Calculated properties

DFT-r2SCAN gives a (1 0 0) slab of SrTiO3 (strontium titanium oxide) (space group No. 99) (outermost layer SrO, subsurface TiO2, from the bulk band edges) an ionization potential of 3.67 eV. In experiments on SrTiO3 (cubic perovskite, Pm-3m), the ionisation energy is 7.5 eV ((001) face, photoelectron spectroscopy).